Computed values

Task: estimate the HSE result for P incorporated on the Cu sublattice in stannite copper cadmium tin selenide (25% P-doped).
Answer: calculated largest gap near E_F 0.703 eV and calculated energy gap between occupied and unoccupied states 0.703 eV
Measurements on undoped Cu2CdSnSe4 (tetragonal, I-42m) find a band gap of 0.89 eV.

Task: estimate the HSE result for O substituting for N (site 1 of 2) in CaSiN2 (Pna21) (1 in 16).
Answer: calculated largest gap near E_F 4.419 eV and calculated energy gap between occupied and unoccupied states 0.000 eV
In the lab, undoped CaSiN2 (Pbca) shows an optical gap of 4.5 eV (at an unstated temperature, by diffuse reflectance).

Q: What does HSE give for a neutral Cs vacancy (6-fold site) in Cs3NaMo2O8 (P-3m1) (28-atom cell) (remark: doubtful: the run may have ended in a false, metastable or unconverged electronic or spin state)?
A: The calculated largest gap near E_F is 4.284 eV and the largest atomic spin magnetic moment is 0.323 μB.

Q: What does r2SCAN-L give for InAl7P3As5 (Cm)?
A: The calculated largest gap near E_F is 1.719 eV and the calculated energy gap between occupied and unoccupied states is 1.719 eV.